We ran PBEsol on RuOS (space group Pmn21) (+0.8% biaxial strain in the (001) plane) and found that its a-axis lattice constant is 3.345 angstrom, its lattice constant b is 5.235 angstrom, its lattice constant c is 4.125 angstrom, its ρ_calc is 6.855 g/cc, its nearest-neighbor distance averaged over all atoms is 1.877 angstrom and its min. Ru–1NN distance is 2.161 angstrom. We ran r²SCAN on B13C2 (space group R-3m) (remark: without LO-TO splitting) and found that its highest optical phonon frequency at Γ is 1575 1/cm. When trigonal intermetallic Fe₂Co₅Pd₃ (space group P3m1) is calculated with LDA, the N(E) within ~0.2 eV of E_F is 1.361 states/eV per atom, the spin polarisation near the Fermi level is -35.80 % and the maximum site-projected spin moment is 2.311 μB. We ran PBEsol on rocksalt KCl (remark: without LO-TO splitting) and found that its highest optical phonon frequency at Γ is 138 1/cm. Experimentally, KCl (Fm-3m) has a highest zone-centre phonon of 145.4 cm⁻¹. We ran PBEsol on trigonal ordered Ta₁.₅Nb₀.₅VN₃ (space group P321) (under biaxial strain of -0.8% in the (0001) plane) and found that its calculated electronic band gap is 0.0 eV. When a freestanding sheet of zirconium tin sulfide ZrSnS₄ (uniaxial strain of +0.8% in the sheet plane, transverse to the shortest primitive vector) is calculated with HSE06@PBE, the electron affinity (EA) is 6.0 eV. We ran PBEsol on orthorhombic intermetallic PdPb₄ (space group Ccce) (-1% uniaxial strain parallel to [010]) and found that its a-axis lattice constant is 6.690 angstrom, its lattice constant b is 12.07 angstrom, its lattice constant c is 6.640 angstrom, its ρ_calc is 11.58 g/cc, its nearest-neighbor distance averaged over all atoms is 2.866 angstrom and its min. Pd–1NN distance is 2.866 angstrom. When trigonal ordered In₀.₂₅Ga₀.₇₅Te₀.₂₅Se₀.₇₅ (space group P3m1) (+3% uniaxial strain parallel to [11-20]) is calculated with PBE+D3(BJ), the mean atomic volume is 27 Å3/atom. We ran PBE on monoclinic ordered Sn₀.₄Si₀.₆C (space group Cm) ([010] axis strained by +2.4%, remaining dimensions unchanged) and found that its energy relative to the unstrained structure is 7.776 meV per atom and its uniaxial stress (+ tensile, − compressive) is 8.282 GPa. We ran RPBE on trigonal manganese tungsten antimonide MnWSb₂ (space group P-3m1) (remark: doubtful) and found that its spin polarisation near the Fermi level is -52.07 %. We ran PBE on tetragonal ordered In₀.₅Al₀.₅N (space group I-42d) and found that its mean atomic volume is 13 Å3/atom. When hexagonal ordered Hf₀.₅Zr₀.₅ (space group P-6m2) (-4.5% (0001) biaxial strain, out-of-plane dimension fixed) is calculated with PET-OMAD-S (machine-learned potential), the softest optical mode frequency at q = 0 (negative if unstable) is 37.38 1/cm. When tetragonal strontium titanium manganese oxide Sr₂TiMnO₆ (space group P4/mmm) (P4/mmm atomic arrangement with 67% mixed pairs) is calculated with LDA, the maximum site-projected spin moment is 2.498 μB and the ΔE relative to the Fm-3m configuration is 16.16 meV per atom. We ran revPBE+D3(BJ) on cubic intermetallic Li₃Hg (space group Fm-3m) and found that its N(E) within ~0.2 eV of E_F is 0.409 states/eV per atom and its ⟨v_F⟩ is 8.016 10⁵ m/s. When Sn2GePb (space group P-4m2) is calculated with vdW-DF2, the bulk modulus B is 26 GPa. When zincblende AlAs (space group F-43m) (under biaxial strain of -0.8% in the (110) plane) is calculated with PBE0@PBE, the calculated lowest direct band-gap energy E_dir is 3.509 eV. As measured, unstrained AlAs (zincblende, F-43m) has a smallest direct gap of 3.1 eV (low temperature). We ran SevenNet-0 (machine-learned potential) on AgNiF4 (space group Cmmm) and found that its mean atomic volume is 14 Å3/atom. We ran PBE on trigonal ordered Ge₀.₅Sn₀.₅TaC (space group P3m1) (under biaxial strain of +1% in the (0001) plane) and found that its calculated electronic band gap is 0.0 eV. When orthorhombic zirconium palladium silicide ZrPdSi₂ (space group Pmn2₁) ([001] axis strained by +2%, remaining dimensions unchanged) is calculated with PBEsol, the nearest-neighbor distance averaged over all atoms is 2.563 angstrom, the min. Si–1NN distance is 2.492 angstrom and the longest Si–X distance (X = first-shell neighbor) is 2.945 angstrom. When trigonal Ge1 In3 Sb1 Se7 (space group P3m1) (-2.25% (0001) biaxial strain, out-of-plane dimension fixed) is calculated with rVV10, the nearest-neighbor distance averaged over all atoms is 2.762 angstrom, the min. Ge–1NN distance is 2.818 angstrom and the longest Ge–X distance (X = first-shell neighbor) is 2.838 angstrom. When orthorhombic yttrium gallium aluminum nitride YGaAl₂N₄ (space group Pmm2) is calculated with PET-MAD-S 1.6+D3(BJ) (machine-learned potential), the formation energy is -1.2 eV/atom. When a freestanding sheet of Sb2 Se1 Te2 (biaxial in-plane strain ε = +1%) is calculated with PBEsol, the ionization potential (IP) is 5.0 eV. We ran LDA on tetragonal ordered PbS₀.₅Se₀.₅ (space group P4/mmm) (under biaxial strain of -2.4% in the (110) plane) and found that its energy relative to the unstrained structure is 18.01 meV per atom and its average in-plane stress (σ_xx + σ_yy)/2 (tensile > 0) is -4.807 GPa. We ran LDA on rhombohedral Ba2 La1 O6 Sb1 (space group R-3) (under biaxial strain of -1% in the (0001) plane) and found that its calculated electronic band gap is 4.3 eV. We ran r²SCAN on trigonal Ge1 Pb1 Si6 (space group P3m1) (remark: doubtful: it includes the strain energy of another functional's geometry) and found that its formation energy is 0.2 eV/atom. When K2NiF4-type Ba₂RuO₄ (-2% uniaxial strain parallel to [100]) is calculated with PBEsol, the lattice constant c is 13.41 angstrom, the ρ_calc is 7.057 g/cc, the nearest-neighbor distance averaged over all atoms is 2.193 angstrom, the min. Ba–1NN distance is 2.681 angstrom, the longest Ba–X distance (X = first-shell neighbor) is 2.797 angstrom and the mean lateral strain ε_lat is 0.806 %. Measurements on Ba2RuO4 (K2NiF4 type, I4/mmm) find a = 3.99, c = 13.43 Å (powder, synthesised at 65 kbar and 1200 C, x-ray diffraction). We ran PBE on orthorhombic tantalum oxide Ta₂O₅ (space group Pbam) (remark: doubtful: it includes the strain energy of another functional's geometry) and found that its formation energy is -2.9 eV/atom. When Ta2O5 (phase not stated) is measured, the formation enthalpy is -3.028 eV/atom (298 K, combustion calorimetry). When monoclinic ordered LaTa₀.₅Nb₀.₅O₄ (space group P2) ([001] axis strained by +1%, remaining dimensions unchanged) is calculated with PBE0, the calculated electronic band gap is 5.8 eV. We ran PBE on orthorhombic intermetallic WMo₂ (space group Fmmm) and found that its mean atomic volume is 16 Å3/atom. We ran PBE on monoclinic calcium cadmium zinc oxide CaCd₂ZnO₄ (space group Pm) and found that its mean atomic volume is 16 Å3/atom. We ran LDA on tetragonal lead niobium titanium oxide Pb₂NbTiO₆ (space group P4/mmm) (under biaxial strain of +2.4% in the (110) plane) (remark: doubtful) and found that its energy relative to the unstrained structure is 11.87 meV per atom. We ran PBEsol on InTe-II (at a pressure of 1 GPa) and found that its mean atomic volume is 29 Å3/atom. In the lab, InTe (Fm-3m) at ambient pressure shows a volume of 29.22 Å³/atom (diffraction).